- O2Sr (Immm): r2SCAN cell volume per atom 15.2 Å^3/atom [measured: O2Sr (I4/mmm): volume = 13.76 Å³/atom (diffraction)]
- Li32ScHf15N31 (Cm): r2SCAN cell volume per atom 10.0 Å^3/atom
- Ca4S3Se2Sn (P4/nmm): r2SCAN cell volume per atom 24.7 Å^3/atom
- Ni9O12Rh2 (C2/m): r2SCAN+U cell volume per atom 9.7 Å^3/atom